First-principles data

DFT-LDA run on 2H-moly disulfide in P63/mmc, hexagonal, neutral molybdenum monovacancy (V_Mo), 24-atom simulation cell, +1% equibiaxial strain parallel to (0001) (remark: doubtful: the moment doesn't fit the electron count, so bands are partly filled on this k-mesh) finished: net μ_spin per cell = 1.52 μ_B, largest atomic spin magnetic moment = 0.207 μ_B
GGA-PBE run on Cs2Se3 in Cmc21, orthorhombic finished: average volume per atom = 40.4 Å^3/atom [experimental value: volume = 37.86 Å³/atom (diffraction)]
GGA-PBE run on ordered Sn0.2Si0.8C in P3m1, trigonal, neutral tin-on-carbon antisite defect (Sn_C) (site 5 of 5), 30-atom simulation cell finished: theoretical widest gap in the density of states around EF = 0.765 eV, theoretical HOMO-LUMO energy gap ΔEHL = 0.765 eV
GGA-PBE run on BaCu2Ga in R-3m finished: D(E) averaged from about 0.2 eV below to about 0.2 eV above EF = 0.514 states/eV per atom, Fermi velocity averaged over the Fermi surface = 5.781 10⁵ m/s
GGA-PBEsol run on indium monoantimonide (InSb) in Pa-3, cubic, (001)-oriented surface, thickness t = 11.9 Å finished: average nearest-neighbor distance ⟨dNN⟩ = 2.792 Å, film thickness t from the outermost nuclear positions = 10.42 Å, shortest nearest-neighbor distance = 2.759 Å
GGA-PBEsol run on tricobalt boride (Co3B) in Pnma, orthorhombic, (100)-oriented surface, thickness t = 7.6 Å finished: average nearest-neighbor distance ⟨dNN⟩ = 1.984 Å, film thickness t from the outermost nuclear positions = 6.931 Å, shortest nearest-neighbor distance = 1.886 Å
BLYP run on Ni3Al4 in C2/m, (001) surface, 9.1 Å film finished: vacuum work function = 3.77 eV
DFT-LDA run on ordered Mg0.5Zn0.5O(11-20) surface in P-6m2, hexagonal, thickness t = 8.8 Å finished: surface energy per unit area = 1.52 J/m^2